KF (Fm-3m): calculated and measured properties

Lattice thermal conductivity at 300 K. Calculations give 7.14 W/(m K) with Boltzmann equation in PET-MAD, on a structure that the potential relaxed and DFT didn't, by the Boltzmann equation in a learned potential. In the lab it is 7.11 W/(m K) (thermal conductivity, 298 K), 7.1 W/(m K) (thermal conductivity, 295 K, experimental value quoted from Sirdeshmukh's Alkali Halides handbook) and 7.07 W/(m K) (thermal conductivity, 273 K).